Calculated properties

ordered Al₀.₅Ga₀.₅P in P4̄m2, No. 115 by PBEsol → ρ 3.245 g/cm³, average nearest-neighbor distance ⟨d_NN⟩ 2.362 Å, unit-cell edge length a 3.860 Å, c-axis length 5.451 Å, average distance from the Al site to its 4 nearest neighbors 2.364 Å
wurtzite zinc monosulfide by PBEsol → ρ 4.199 g/cm³, average nearest-neighbor distance ⟨d_NN⟩ 2.321 Å, unit-cell edge length a 3.785 Å, c-axis length 6.213 Å, average distance from the S site to its 4 nearest neighbors 2.322 Å; vs measured: density = 4.09 g/cm³ (wurtzite 2H, X-ray density), a = 3.811, c = 6.234 Å (wurtzite, from (10-10) surface unit mesh, LEED intensity analysis)
zinc telluride (ZnTe) in F4̄3m, No. 216, -3.6% (001) biaxial strain by PBEsol → ρ 5.941 g/cm³, average nearest-neighbor distance ⟨d_NN⟩ 2.600 Å, shortest Te–neighbor distance in the first coordination shell 2.600 Å, longest Te–neighbour distance in the first coordination sphere 2.600 Å, strain perpendicular to the (001) plane 4.084 %; vs measured: unstrained ZnTe (cubic, F-43m): density = 5.51 g/cm³ (298 K)
antifluorite disodium selenide in Fm3̄m, No. 225, +2% (110) biaxial strain by PBEsol → ρ 2.593 g/cm³, average nearest-neighbor distance ⟨d_NN⟩ 2.940 Å, shortest Se–neighbor distance in the first coordination shell 2.940 Å, longest Se–neighbour distance in the first coordination sphere 2.985 Å, strain perpendicular to the (110) plane -1.315 %; vs measured: unstrained Na2Se (Fm-3m): density = 2.625 g/cm³ (283 K)
fluorite cadmium difluoride in Fm3̄m, No. 225, +2.25% (001) biaxial strain by PBEsol → ρ 6.252 g/cm³, average nearest-neighbor distance ⟨d_NN⟩ 2.351 Å, shortest Cd–neighbor distance in the first coordination shell 2.351 Å, longest Cd–neighbour distance in the first coordination sphere 2.351 Å, strain perpendicular to the (001) plane -1.655 %; vs measured: unstrained CdF2 (Fm-3m): density = 6.33 g/cm³ (298 K)
Ga₂La in P6/mmm, No. 191 by r2SCAN → ρ 6.440 g/cm³, average nearest-neighbor distance ⟨d_NN⟩ 2.768 Å, unit-cell edge length a 4.294 Å, c-axis length 4.494 Å, average distance from the La site to its 12 nearest neighbors 3.346 Å; vs measured: a = 4.32, c = 4.396 Å (AlB2 type)
VTaB2 in P-6m2 by PBEsol → ρ 8.037 g/cm³, average nearest-neighbor distance ⟨d_NN⟩ 2.148 Å, unit-cell edge length a 3.721 Å, c-axis length 4.368 Å, average distance from the B site to its 5 nearest neighbors 2.163 Å
ordered Na₀.₂₅Li₀.₇₅Cl in Pm3̄m, No. 221 by PBEsol → ρ 2.151 g/cm³, average nearest-neighbor distance ⟨d_NN⟩ 2.616 Å, unit-cell edge length a 5.233 Å, mean separation ⟨d⟩ between lithium and its 6 closest neighbors 2.616 Å, mean separation ⟨d⟩ between sodium and its 6 closest neighbors 2.616 Å
SrPd2Si2 in I4/mmm by PBEsol → ρ 6.536 g/cm³, average nearest-neighbor distance ⟨d_NN⟩ 2.624 Å, unit-cell edge length a 4.267 Å, c-axis length 9.952 Å, average distance from the Pd site to its 4 nearest neighbors 2.462 Å; vs measured: a = 4.31 Å
NiCu2Ag in P4/mmm by PBEsol → ρ 9.824 g/cm³, average nearest-neighbor distance ⟨d_NN⟩ 2.586 Å, unit-cell edge length a 3.712 Å, c-axis length 3.602 Å, average distance from the Ag site to its 12 nearest neighbors 2.599 Å
Ga₂N₄ScY in Cmmm, No. 65 by r2SCAN → ρ 5.920 g/cm³, average nearest-neighbor distance ⟨d_NN⟩ 2.230 Å, unit-cell edge length a 6.403 Å, lattice parameter b 9.020 Å, c-axis length 3.199 Å, average distance from the Y site to its 6 nearest neighbors 2.316 Å
FeSi-type RuSi in P213 by PBEsol → ρ 8.314 g/cm³, average nearest-neighbor distance ⟨d_NN⟩ 2.380 Å, unit-cell edge length a 4.690 Å, average distance from the Ru site to its 4 nearest neighbors 2.404 Å; vs measured: density = 8.25 g/cm³ (FeSi type), a = 4.7 Å (cubic, T^4)
PtRuW₂ in Pmm2, No. 25 by PBEsol → ρ 18.66 g/cm³, average nearest-neighbor distance ⟨d_NN⟩ 2.720 Å, unit-cell edge length a 2.759 Å, lattice parameter b 4.446 Å, c-axis length 4.816 Å, average distance from the Ru site to its 12 nearest neighbors 2.754 Å
SnSiO3 in R-3 by PBEsol → ρ 4.802 g/cm³, average nearest-neighbor distance ⟨d_NN⟩ 1.854 Å, unit-cell edge length a 4.723 Å, c-axis length 20.92 Å, average distance from the Sn site to its 6 nearest neighbors 2.666 Å